Crystal, Space group, Case, experiment, Functional, Remark, Result
orthorhombic HfNbSi₆Ti, Imm2, -, -, r²SCAN, -, cell length a 3.214 Å; unit cell dimension b 3.281 Å; c 25.45 Å; volumetric mass density 6.037 g/cm^3; mean distance to the closest neighbouring atom 2.651 Å; smallest interatomic separation 2.611 Å
orthorhombic Ag₂Se₄Te, Pbam, "Sb substitutional on Se (2-fold site), 1 out of 16", -, r²SCAN, "doubtful: the cells may differ in a second way, such as a distortion that only some of them made, so their differences needn't come from the stated change", cell length a 6.156 Å; unit cell dimension b 14.68 Å; c 3.943 Å; lattice volume change on a per-atom basis 1.417 %
orthorhombic CdRaSb₂Sr, Cmc2₁, -, -, HSE, -, cell length a 4.887 Å; unit cell dimension b 19.09 Å; c 7.880 Å; volumetric mass density 6.048 g/cm^3; mean distance to the closest neighbouring atom 3.141 Å; smallest interatomic separation 2.908 Å
cubic silver arsenate, P4̄3n, "W substitutional on As, 1 out of 4", -, r²SCAN, -, cell length a 6.196 Å; average distance from the dopant site to its 4 nearest neighbors 1.791 Å; lattice volume change on a per-atom basis 2.811 %
monoclinic BaBr₂H₂O₇, C2/c, -, -, HSE, -, cell length a 13.01 Å; unit cell dimension b 8.091 Å; c 9.052 Å; interaxial angle β in the conventional cell 131.7 °
orthorhombic Cu₂O₂Sr, Fddd, "Se substitutional on Cu, 1 out of 12", -, r²SCAN, -, cell length a 7.908 Å; unit cell dimension b 7.867 Å; average distance from the dopant site to its 2 nearest neighbors 2.121 Å
tetragonal CaMg₅Y₄, P4/mmm, -, -, r²SCAN, -, cell length a 3.835 Å; c 19.31 Å; volumetric mass density 3.024 g/cm^3; mean distance to the closest neighbouring atom 3.316 Å; smallest interatomic separation 3.298 Å
kesterite-type copper zinc germanium sulfide, -, "Mn substitutional on Cu (site 1 of 2), 1 out of 8", -, r²SCAN, -, cell length a 5.345 Å; c 10.59 Å; average distance from the dopant site to its 4 nearest neighbors 2.375 Å; lattice volume change on a per-atom basis 2.096 %
rhombohedral La₃P₂, R3̄m, -, -, r²SCAN, -, cell length a 4.219 Å; c 31.76 Å
tetragonal BiMnNa, P4/nmm, "As substitutional on Bi, 1 out of 8", -, GGA-PBEsol, -, cell length a 4.363 Å; c 7.503 Å; average distance from the dopant site to its 4 nearest neighbors 2.504 Å; lattice volume change on a per-atom basis -2.735 %
Ti3Ir2NiGa3, P-62m, -, -, r²SCAN, -, cell length a 7.102 Å; c 2.995 Å; volumetric mass density 10.10 g/cm^3; mean distance to the closest neighbouring atom 2.553 Å; smallest interatomic separation 2.431 Å
tetragonal HfMoZr, I4mm, -, -, r²SCAN, -, cell length a 3.391 Å; c 10.47 Å; volumetric mass density 10.08 g/cm^3; mean distance to the closest neighbouring atom 2.847 Å; smallest interatomic separation 2.837 Å
trigonal CoCu₃Ni₄, P3m1, "Ag substitutional on Cu (next to 3 Co and 9 Cu), Ag doping level: 8.33%", -, GGA-PBEsol, -, cell length a 2.480 Å; c 16.40 Å; average distance from the dopant site to its 12 nearest neighbors 2.546 Å; lattice volume change on a per-atom basis 1.749 %
tetragonal Al₃Mo₄, I4/mmm, "Mn substitutional on Mo (next to 6 Al and 8 Mo), 1 out of 20", -, r²SCAN, -, cell length a 3.211 Å; c 20.55 Å; average distance from the dopant site to its 14 nearest neighbors 2.846 Å; lattice volume change on a per-atom basis -1.096 %
monoclinic Br₂Cl₂Hf, P2/c, -, -, r2SCAN+D3(BJ), -, cell length a 6.340 Å; unit cell dimension b 7.949 Å; c 6.194 Å
MgAg2Zn, Fm-3m, "Au substituting for Mg, 1 in 8", -, r²SCAN, -, cell length a 6.425 Å; average distance from the dopant site to its 8 nearest neighbors 2.795 Å; lattice volume change on a per-atom basis 0.190 %
MgFe3C, Pm-3m, -, -, GGA-PBEsol, -, cell length a 3.771 Å
trigonal Ag₅O₆Pb₂, P3̄1m, "Cl substitutional on O, 1 out of 12", -, r²SCAN, -, cell length a 6.119 Å; c 6.532 Å; average distance from the dopant site to its 4 nearest neighbors 2.764 Å; lattice volume change on a per-atom basis 6.184 %
tetragonal zinc silicate, I4̄2d, -, "a = 7.007, c = 6.464 Å (diffraction structure refinement)", HSE, -, cell length a 7.047 Å; c 6.482 Å
hexagonal Hf₅Sn₃, P6₃/mcm, "Nb substitutional on Hf (8-fold site), 1 out of 20", -, r²SCAN, -, cell length a 8.394 Å; c 5.690 Å; average distance from the dopant site to its 8 nearest neighbors 2.897 Å; lattice volume change on a per-atom basis -0.612 %
SrBeAsH, P4/nmm, -, -, r²SCAN, -, cell length a 3.908 Å; c 8.943 Å
Pt2Ni3, R-3m, "Au substituting for Pt, 12.5% Au", -, GGA-PBEsol, -, cell length a 2.657 Å; c 31.10 Å; average distance from the dopant site to its 12 nearest neighbors 2.654 Å; lattice volume change on a per-atom basis 0.718 %
TiMnPd6, P4/mmm, -, -, r²SCAN, -, cell length a 3.897 Å; c 7.835 Å
CaSr3Ni, Fmm2, -, -, GGA-PBEsol, -, cell length a 8.232 Å; unit cell dimension b 8.252 Å; c 11.63 Å; volumetric mass density 3.041 g/cm^3; mean distance to the closest neighbouring atom 2.828 Å; average distance between Ni and its 6 nearest neighbours 2.876 Å
tetragonal GaPt₆Y, P4/mmm, "Li substitutional on Ga, 1 out of 4", -, r²SCAN, -, cell length a 4.027 Å; c 7.896 Å; average distance from the dopant site to its 12 nearest neighbors 2.759 Å; lattice volume change on a per-atom basis -0.493 %
monoclinic AlGaMgO₄, C2/m, "Cd substitutional on Ga, 1 out of 6", -, r²SCAN, -, cell length a 9.426 Å; unit cell dimension b 2.852 Å; c 9.559 Å; average distance from the dopant site to its 6 nearest neighbors 2.171 Å; lattice volume change on a per-atom basis 2.550 %
monoclinic C₈Hf₂Nb₃Ta₃, C2/m, "N substitutional on C (next to 1 Hf, 2 Nb and 3 Ta), N doping level: 6.25%", -, r²SCAN, -, cell length a 11.03 Å; unit cell dimension b 6.373 Å; c 6.381 Å; average distance from the dopant site to its 6 nearest neighbors 2.293 Å; lattice volume change on a per-atom basis -0.185 %
monoclinic Cd₃S₄TeZn₂, C2, "In substitutional on Cd (site 1 of 3), 1 out of 9", -, r²SCAN, -, cell length a 5.831 Å; unit cell dimension b 29.34 Å; c 4.083 Å; lattice volume change on a per-atom basis 1.074 %
monoclinic zirconium germanate, C2/c, "Na substitutional on Zr, 1 out of 4", -, r²SCAN, -, cell length a 6.899 Å; unit cell dimension b 10.55 Å; c 4.964 Å; average distance from the dopant site to its 8 nearest neighbors 2.419 Å; lattice volume change on a per-atom basis 2.120 %
Ga2AlP3, P-4m2, -, -, r²SCAN, -, cell length a 3.863 Å; c 16.37 Å
magnesium metagermanate ilmenite, -, "Pb substitutional on Mg, 1 out of 8", -, r²SCAN, -, cell length a 5.011 Å; c 14.01 Å; average distance from the dopant site to its 6 nearest neighbors 2.395 Å; lattice volume change on a per-atom basis 4.721 %
tetragonal CaP₂Ru₂, I4/mmm, "Sr substitutional on Ca, 1 out of 5", -, r²SCAN, -, cell length a 4.047 Å; c 10.14 Å; average distance from the dopant site to its 16 nearest neighbors 3.235 Å; lattice volume change on a per-atom basis 2.999 %